half-Heusler BiPtYb
functional: r²SCAN+rVV10
V/N: 25 Å3/atom

Pb2RaSb2 [#166]
functional: r²SCAN+rVV10
V/N: 37 Å3/atom

SnSe1.741Te0.259 [#164], disordered solid solution
functional: r²SCAN+rVV10
V/N: 27 Å3/atom

N4ScTi3 [#65]
functional: r²SCAN
V/N: 10 Å3/atom

Mo0.25V0.75O2 [#136], disordered solid solution
functional: r²SCAN+U
V/N: 10 Å3/atom

Bi2GeTe4 [R-3m]
functional: r²SCAN+rVV10
V/N: 32 Å3/atom
lab value: volume 29.61 Å³/atom (diffraction)

NaMn3Cl8 [C2/m]
functional: r²SCAN+U+rVV10
V/N: 23 Å3/atom

Fe2O14P4Sr [#2]
functional: r²SCAN+U
V/N: 12 Å3/atom
lab value: volume 12.15 Å³/atom (298 K, diffraction)

Hf0.5Sm0.5N [Fm-3m], random alloy
functional: r²SCAN
V/N: 14 Å3/atom

CuMn2O4 [I41/amd]
functional: r²SCAN
V/N: 10 Å3/atom
lab value: CuMn2O4 (Fd-3m): volume 10.25 Å³/atom (diffraction)

LaPd0.75Ni0.25Ge2 [#63], disordered solid solution
functional: r²SCAN
V/N: 21 Å3/atom

rhombohedral Ca3SiO5 [R3m]
functional: r²SCAN
V/N: 13 Å3/atom
lab value: volume 13.10 Å³/atom (diffraction)